In4Te2SeS (Cm, no. 8) by PBE => shortest Se nearest-neighbour distance 2.661 Å, longest Se bond length in the first coordination shell 2.661 Å
Ba2MgCrO6 (P4/mmm, no. 123) by PBEsol => formation energy per atom -2.34 eV atom⁻¹
WIr3O8 (R-3, no. 148) by PBEsol => formation energy per atom -1.14 eV atom⁻¹
Hf2Au3Ga3 (Amm2) by LAK => mean density of states in a window of roughly ±0.2 eV centred on EF 0.449 states/eV per atom
cubic ZrN, under uniaxial strain of +1.5% in the [001] direction by r2SCAN (remark: without LO-TO splitting) => top zone-centre optical mode 494 1/cm
FeIr3Ni3Ge (P4mm) by r2SCAN (remark: not the ground state) => mean density of states in a window of roughly ±0.2 eV centred on EF 0.762 states/eV per atom, spin polarisation of the electronic states near the Fermi level 3.19 %, maximum spin magnetic moment on a single atom 3.175 Bohr magnetons
GaY2N3 (P3m1, no. 156) by MACE-MPA-0 (machine-learned potential) (remark: without LO-TO splitting) => top zone-centre optical mode 598 1/cm
wurtzite AlN (P6_3mc, no. 186) by LDA => min. optical phonon freq. at Γ (imag. as negative) 241.6 1/cm, mean high-frequency relative permittivity 4.418; vs measured: electronic permittivity = 4.6
Ba2TiPbO6 (Fm-3m, no. 225) by PBEsol => Poisson's ratio (Hill) 0.258, longitudinal sound velocity vl (polycrystalline) 5.924 km/s, vt (polycrystal) 3.384 km/s, Debye temperature from elastic wave velocities 465.1 K
Bi3SbTe6 (R3m), +2% biaxial strain in the (0001) plane, other dimensions held by PBE+D3(BJ) => average nearest-neighbor distance 3.110 Å, shortest Te nearest-neighbour distance 3.045 Å, longest Te bond length in the first coordination shell 3.270 Å
CoCuRh4O8 (F-43m, no. 216), under uniaxial strain of -1.5% in the [001] direction by PET-OMat-S (machine-learned potential) => V/N 11.3 Å³ per atom
Ir2Cu (I4/mcm, no. 140) by SevenNet-0 (machine-learned potential) => min. optical phonon freq. at Γ (imag. as negative) -55.77 1/cm
VO (R-3m, no. 166), +1% uniaxial deformation along [0001], cell otherwise fixed by mBJ => magnetization M 0.00 μB/atom
zinc-blende AlAs (F-43m) by r2SCAN => V/N 22.9 Å³ per atom; vs measured: volume = 22.67 Å³/atom (diffraction)
VNbO4 (I-4m2, no. 119), +0.5% equibiaxial strain in (100) by PBEsol => unit cell dimension c 9.683 Å, theoretical density 4.787 g cm⁻³, average nearest-neighbor distance 1.969 Å, shortest O nearest-neighbour distance 1.963 Å, longest O bond length in the first coordination shell 2.029 Å, out-of-plane strain normal to (100) -0.461 %
ZrTiSiGe (Pmmm, no. 47) by BLYP (remark: doubtful: it includes the strain energy of another functional's geometry) => formation energy per atom -0.28 eV atom⁻¹